[DFT (PBEsol)] CaMg9Co2 (P6/mmm): average volume per atom = 22.0 Å3/atom
[PET-OMAD-S (machine-learned potential)] gallium aluminum sulfide (GaAlS3) (Cm): average volume per atom = 18.8 Å3/atom
[r2SCAN meta-GGA] bcc Li, neutral interstitial Li, 32 atoms/cell: electronic density of states near the Fermi level (within about 0.4 eV) = 0.433 states/eV per atom
[MACE-MPA-0 (machine-learned potential)] NaTlSb2Te4 (P-1), neutral Tl-on-Te antisite (next to 2 Na, 3 Sb and 1 Tl), 32-atom cell, from the pure elements: formation energy E_f = 1.18 eV
[DFT-LDA] indium vanadium selenide (InVSe4) (Pmn21), freestanding sheet, layer count 1 (remark: doubtful: it includes the strain energy of another functional's geometry): E_f = -0.35 eV/atom
[DFT (PBE)] FePCl (Pmn21), S-on-Cl substitution, dopant: S, 12.5%: a-axis lattice constant = 3.275 Å, unit cell dimension b = 5.029 Å, cell length c = 5.483 Å, avg. dopant–NN distance (3 neighbors) = 2.321 Å, relative change in volume per atom = -2.839 %
[SevenNet-0 (machine-learned potential)] CaKCO3F (P-6m2), (11-20) surface, 12.9 Å thick film: surface energy σ = 0.45 J m⁻²
[r2SCAN meta-GGA] Cu2As (P4/nmm), (100) surface, 7.5 Å film: electronic density of states near the Fermi level (within about 0.2 eV) = 0.510 states/eV per atom
[PET-MAD-S 1.6 (machine-learned potential)] rubidium carbide (RbC8) (P6/mmm): elastic tensor component C44 = 1.08 GPa, VRH Poisson's ratio = 0.260
[PBE+D3] CuInS2 (P63/mmc), Zn substituting for In, 1 in 8 (remark: doubtful: it includes the strain energy of another functional's geometry): substitution energy E_sub = 0.82 eV
[DFT (PBE)] HfPtSe3Te (P3m1), Y substituting for Hf, 1 in 4: electronic density of states near the Fermi level (within about 0.4 eV) = 0.158 states/eV per atom
[PW91] intermetallic TiMg (Pm-3m), (110) surface, 14.1 Å thick film (remark: doubtful: it includes the strain energy of another functional's geometry): surface energy σ = 0.99 J m⁻²
[DFT (PBE)] tin zinc sulfide (SnZnS2), In-on-Sn substitution in a sheet, dopant: In, 25%: distance between the outermost atomic planes = 5.050 Å, avg. dopant–NN distance (3 neighbors) = 2.607 Å, areal strain based on area per atom = 0.274 %
[MACE-MPA-0 (machine-learned potential)] indium aluminum phosphide (InAl2P3) (Cm), Hf-on-In substitution (site 2 of 2), site fraction 1/6: substitution energy E_sub = -0.32 eV
[DFT (PBE)] rock-salt ZnO (Fm-3m), (110) surface, 7.7 Å thick film: mean nearest-neighbour (NN) spacing = 2.087 Å, distance between the top and bottom atomic planes of the slab = 6.003 Å, minimum atomic pair distance r_min = 2.063 Å
[DFT (PBE)] intermetallic FeCoNi (P2/m), (001) surface, 18.2 Å thick film: magnetic moment per atom = 1.69 μB/atom
[DFT (PBE)] tantalum niobium oxide (TaNbO5) (Cm), (010) surface, 3.9 Å thick film: surface energy σ = 0.53 J m⁻²
[DFT (PBEsol)] intermetallic Fe3Co2 (Fmmm), (010) surface, 7.9 Å thick film: surface energy σ = 2.68 J m⁻²
[rev-vdW-DF2] ordered GeS0.5Se0.5 (Pmc21), freestanding sheet, 2 layers thick (remark: doubtful): cleavage energy E_cl = 0.49 J m⁻²
[DFT (PBE)] ordered Mg0.25Zn0.75O (P3m1), Cl-on-O substitution (site 1 of 4), site fraction 1/16: a-axis lattice constant = 3.337 Å, cell length c = 10.65 Å, avg. dopant–NN distance (4 neighbors) = 2.432 Å, relative change in volume per atom = 4.411 %
[r2SCAN meta-GGA] A15 Mo3Si, Ga-on-Si substitution, site fraction 1/8: a-axis lattice constant = 4.897 Å, avg. dopant–NN distance (12 neighbors) = 2.757 Å, relative change in volume per atom = 0.389 %
[DFT (PBE)] CuAlTe2 (I-42d), (110) surface, 4.2 Å film (remark: doubtful: it includes the strain energy of another functional's geometry): surface energy σ = 0.30 J m⁻²
[SevenNet-l3i5 (machine-learned potential)] beta′-AgMg: average volume per atom = 18.6 Å3/atom; vs measured: volume 18.00 Å³/atom (diffraction)
[r2SCAN meta-GGA] intermetallic Ni3RuAl4 (Im-3m): polycrystalline P-wave velocity = 6.807 km s⁻¹, v_t (polycrystal) = 3.639 km s⁻¹, Debye characteristic temperature from elastic data = 526.2 K